crystal & symmetry & system & method & remark & result & experiment \\
\hline
NbZr$_3$CN$_3$ & Pmm2 & - & PBEsol & - & density 7.490 g/cm³; mean distance to the nearest neighbour 2.245 Å; lattice constant a 3.204 Å; lattice constant b 4.536 Å; lattice constant c 6.416 Å; mean distance from the Nb site to its 6 nearest neighbours 2.256 Å & - \\
RbKSn$_2$Sb$_2$ & P4mm & - & PBEsol & - & formation energy -0.25 eV/atom & - \\
VWP$_2$ & P-3m1 & - & r²SCAN & - & density of states within about 0.4 eV of the Fermi level 0.417 states/eV per atom & - \\
Sc2MoAl2Ga & C2/m & +3.6% shear strain between [010] and [100] & HSE06 & - & lowest optical phonon at the zone centre (negative if imaginary) 128.5 cm⁻¹ & - \\
AgMn$_2$InTe$_4$ & I-42m & biaxial ε$_∥$ = -0.75%, (001) plane & PBEsol & - & magnetic moment 0.00 μB/atom & - \\
LaPd$_2$Ga$_3$ & P6/mmm & - & PBEsol & - & volume 17.9 Å³/atom & volume 18.29 Å³/atom (diffraction) \\
Ga$_4$S$_4$TeSe & Imm2 & - & LDA & - & electron effective mass 0.38 m_e & - \\
MgPbP2O8 & C2/m & - & r²SCAN & - & density 4.896 g/cm³; mean distance to the nearest neighbour 1.617 Å; lattice constant a 8.017 Å; lattice constant b 5.330 Å; lattice constant c 6.691 Å; β of the conventional cell 90.53 ° & - \\
Cl$_3$F & Cmc2$_1$ & under 8 GPa & HSE06+BSE & - & binding energy of the lowest direct exciton 1.631 eV; energy of the lowest bright exciton 3.004 eV & - \\
Ti4PtCu & Cmmm & - & MACE-MPA-0 (machine-learned potential) & - & highest zone-centre vibration of the computed cell 316.6 cm⁻¹ & - \\
kesterite-type Cu$_2$ZnSnS$_4$ & - & uniaxially strained by -4.5% along [001], zero transverse strain & PBEsol+D3(BJ) & - & energy relative to the unstrained cell 14.54 meV/atom; uniaxial stress, positive in tension -5.353 GPa & - \\
monoclinic KRb3Zn2Se4 & Cm, no. 8 & - & r2SCAN+D3(BJ) & - & volume 30.8 Å³/atom & - \\
Te & P3$_1$21 & under 2 GPa & B1WC & - & volume 30.7 Å³/atom & Te (P3121) at ambient pressure: volume 33.99 Å³/atom (diffraction) \\
MgCuInTe$_2$S & Cm & - & MACE-MPA-0 (machine-learned potential) & - & bulk modulus 46 GPa & - \\
LuAl$_2$Si$_2$ & P-3m1 & (0001)-plane biaxial strain: +1.6%, cell clamped out of plane & HSE06 & without LO-TO splitting & highest zone-center phonon 370 cm-1 & - \\
Cd$_2$Zn$_3$S$_2$Se$_3$ & Imm2 & biaxial ε$_∥$ = +1%, (001) plane & r²SCAN & - & volume 23.8 Å³/atom & - \\
Au$_6$In & P4/mmm & - & LDA (VWN) & - & density of states within about 0.2 eV of the Fermi level 0.327 states/eV per atom & - \\
V$_2$N & Pnnm & - & PET-OMat-S (machine-learned potential) & - & shear modulus (Hill average) 136.9 GPa; Young's modulus (Hill average) 346.6 GPa; Poisson's ratio (Hill average) 0.266; longitudinal speed of sound in a polycrystal 8.398 km/s; transverse speed of sound in a polycrystal 4.740 km/s; elastic Debye temperature 716.2 K & - \\
Cd2PbZnSe4 & I-42m & - & PBEsol & - & hole mass (harmonic mean over directions) 0.588 m_e; shear modulus (Hill average) 7.46 GPa; Young's modulus (Hill average) 21.29 GPa; elastic constant C11 63.65 GPa; elastic constant C12 46.06 GPa; elastic constant C13 43.35 GPa & - \\
ScZn$_3$InO$_6$ & R3m & - & r2SCAN-L & doubtful: it includes the strain energy of another functional's geometry & formation energy -2.06 eV/atom & - \\
Ga$_3$AlPAs$_3$ & Pmm2 & - & PBEsol & without LO-TO splitting & highest zone-center phonon 414 cm-1 & - \\
ScPo & P6$_3$/mmc & - & r²SCAN & - & density 7.448 g/cm³; mean distance to the nearest neighbour 3.050 Å; lattice constant a 4.386 Å; lattice constant c 6.796 Å; mean distance from the Po site to its 6 nearest neighbours 3.050 Å & a = 4.206, c = 6.92 Å (diffraction) \\
MgPb$_2$SnS$_4$ & P2/m & +2.4% [100] uniaxial strain & r²SCAN & - & volume 24.1 Å³/atom & - \\
Al$_3$B$_3$As$_4$Sb$_2$ & P3m1 & - & SevenNet-l3i5+D3(BJ) (machine-learned potential) & - & formation energy 0.06 eV/atom & - \\
AgCuZnPbSe$_4$ & I-4 & - & PBEsol & - & bulk modulus 58 GPa & - \\
CaTlSeI & R3m & - & LDA & - & hole mass (harmonic mean over directions) 0.386 m_e; shear modulus (Hill average) 14.10 GPa; Young's modulus (Hill average) 36.47 GPa; elastic constant C11 46.95 GPa; elastic constant C12 20.20 GPa & - \\
SnMo3Se8 & R-3 & - & PBEsol & - & formation energy -0.24 eV/atom & - \\
Cu$_7$Ge & Fm-3m & +2.25% [110]/[001] shear strain & MS2 & - & density of states within about 0.2 eV of the Fermi level 0.272 states/eV per atom; energy relative to the unstrained cell 1.757 meV/atom; shear stress 2.053 GPa & - \\
ZrSSe & P2$_1$/m & biaxial ε$_∥$ = +1.5%, (100) plane & HSE06+D3 & - & calculated smallest direct gap 1.706 eV; energy relative to the unstrained cell 4.871 meV/atom; mean in-plane stress, positive in tension 2.061 GPa & - \\
Cd$_2$Zn$_2$SSe$_3$ & R3m & - & optPBE-vdW & - & calculated smallest direct gap 0.466 eV & - \\
zircon-type LuVO$_4$ & I4$_1$/amd & uniaxially strained by +2.4% along [001], zero transverse strain & PET-MAD-S 1.6 (machine-learned potential) & - & energy relative to the unstrained cell 6.471 meV/atom; uniaxial stress, positive in tension 6.558 GPa & - \\
Ca$_2$Cu$_3$Si & R-3m & - & r²SCAN & - & calculated band gap 0.00 eV & - \\